DFT results

Q: What does SevenNet-l3i5 (machine-learned potential) give for HfGeO4 [P-4m2]?
A: The frequency of the lowest Γ-point optical mode (negative values denote imaginary frequencies) is -79.71 cm^-1.

Q: What does PET-OMat-S (machine-learned potential) give for WRuSi [P$\bar{6}$2m, No. 189]?
A: The frequency of the lowest Γ-point optical mode (negative values denote imaginary frequencies) is 85.61 cm^-1.

Task: estimate the PBEsol result for PdPt [P4/mmm] (on the lattice of PdNi).
Answer: frequency of the lowest Γ-point optical mode (negative values denote imaginary frequencies) 225.1 cm^-1

Task: estimate the PET-OMat-S (machine-learned potential) result for FeAu$_{7}$ [Fm$\bar{3}$m, No. 225] (remark: not the ground state).
Answer: frequency of the lowest Γ-point optical mode (negative values denote imaginary frequencies) 36.92 cm^-1

Q: What does r2SCAN+D3(BJ) give for MoSTe [R3m, No. 160] (uniaxial strain ε = -1% along [1$\bar{1}$00])?
A: The frequency of the lowest Γ-point optical mode (negative values denote imaginary frequencies) is 164.9 cm^-1.

Task: estimate the PET-MAD-S 1.6 (machine-learned potential) result for zincblende TaC ([001], [110] shear strain component = +2.25%).
Answer: frequency of the lowest Γ-point optical mode (negative values denote imaginary frequencies) 636.8 cm^-1

Q: What does PBE+D3(BJ) give for InTe [R3m, No. 160]?
A: The frequency of the lowest Γ-point optical mode (negative values denote imaginary frequencies) is 33.39 cm^-1.

Q: What does r2SCAN give for orthorhombic LiInS$_{2}$?
A: The frequency of the lowest Γ-point optical mode (negative values denote imaginary frequencies) is 56.46 cm^-1, the average high-frequency dielectric constant is 4.584 and the orientationally averaged refractive index in the long-wavelength limit is 2.141.
Experimentally, it has a refractive index of 2.2011 (single crystal, at 600 nm, least principal value, as-grown).

Q: What does SevenNet-0 (machine-learned potential) give for Ce$_{2}$SnSiO$_{8}$ [I$\bar{4}$m2, No. 119] (under biaxial strain of +1% in the (110) plane)?
A: The frequency of the lowest Γ-point optical mode (negative values denote imaginary frequencies) is 73.32 cm^-1.

Task: estimate the PET-OMAD-S (machine-learned potential) result for Ag$_{6}$GaSb [Pmm2, No. 25].
Answer: frequency of the lowest Γ-point optical mode (negative values denote imaginary frequencies) 56.87 cm^-1

Q: What does r2SCAN+rVV10 give for PtSiCSn [R3m, No. 160]?
A: The frequency of the lowest Γ-point optical mode (negative values denote imaginary frequencies) is 96.10 cm^-1.

Task: estimate the SevenNet-0 (machine-learned potential) result for Cu$_{3}$Ga$_{2}$AlO$_{6}$ [C2/m, No. 12].
Answer: frequency of the lowest Γ-point optical mode (negative values denote imaginary frequencies) 62.99 cm^-1

Task: estimate the PET-MAD-S 1.6 (machine-learned potential) result for NiSi [Pmmn, No. 59] ((100) plane strained biaxially by +2.4%, remaining dimensions unchanged).
Answer: frequency of the lowest Γ-point optical mode (negative values denote imaginary frequencies) 162.2 cm^-1

Task: estimate the SevenNet-0 (machine-learned potential) result for NaAg$_{4}$Bi$_{2}$ [R$\bar{3}$m, No. 166].
Answer: frequency of the lowest Γ-point optical mode (negative values denote imaginary frequencies) 33.26 cm^-1

Task: estimate the Stillinger-Weber (force field) result for Hg4SeTe3 [I-42m].
Answer: frequency of the lowest Γ-point optical mode (negative values denote imaginary frequencies) 54.61 cm^-1

Q: What does PBEsol give for rutile HfO$_{2}$ [P4$_{2}$/mnm, No. 136]?
A: The frequency of the lowest Γ-point optical mode (negative values denote imaginary frequencies) is 96.33 cm^-1.

Task: estimate the PBEsol result for a 2D sheet of MoReS$_{4}$ (uniaxial strain ε$_{xx}$ = +0.5%, x ∥ shortest lattice vector).
Answer: frequency of the lowest Γ-point optical mode (negative values denote imaginary frequencies) 110.9 cm^-1

Task: estimate the PBE+D3(BJ) result for 1T-HfS$_{2}$ (under biaxial strain of +2.4% in the (0001) plane).
Answer: frequency of the lowest Γ-point optical mode (negative values denote imaginary frequencies) 145.2 cm^-1, average high-frequency dielectric constant 8.445 and orientationally averaged refractive index in the long-wavelength limit 2.906
Experiment gives unstrained HfS2 (P-3m1) an electronic permittivity of 6.2 (in the basal plane) and a refractive index of 2.49.

Task: estimate the PET-OMat-S (machine-learned potential) result for CrMnO$_{3}$ [R3, No. 146].
Answer: frequency of the lowest Γ-point optical mode (negative values denote imaginary frequencies) 169.8 cm^-1

Q: What does PET-MAD-S 1.6 (machine-learned potential) give for B2 AuZn [Pm-3m] (-1% biaxial strain in the (001) plane)?
A: The frequency of the lowest Γ-point optical mode (negative values denote imaginary frequencies) is 130.8 cm^-1.

Q: What does SevenNet-l3i5 (machine-learned potential) give for tetragonal ZrO$_{2}$ ((001) plane strained biaxially by +3.6%, remaining dimensions unchanged)?
A: The frequency of the lowest Γ-point optical mode (negative values denote imaginary frequencies) is -84.25 cm^-1.

Task: estimate the PBEsol+U result for LiCuS [F$\bar{4}$3m, No. 216].
Answer: frequency of the lowest Γ-point optical mode (negative values denote imaginary frequencies) 180.2 cm^-1 and average high-frequency dielectric constant 6.361

Q: What does PBE give for ordered Si$_{0.5}$Ge$_{0.5}$ [R3m, No. 160] (under biaxial strain of -0.5% in the (0001) plane)?
A: The frequency of the lowest Γ-point optical mode (negative values denote imaginary frequencies) is 85.87 cm^-1.

Task: estimate the PBE result for ordered Ga$_{0.5}$Al$_{0.5}$Sb [P$\bar{4}$m2, No. 115] (at a pressure of 2 GPa).
Answer: frequency of the lowest Γ-point optical mode (negative values denote imaginary frequencies) 55.45 cm^-1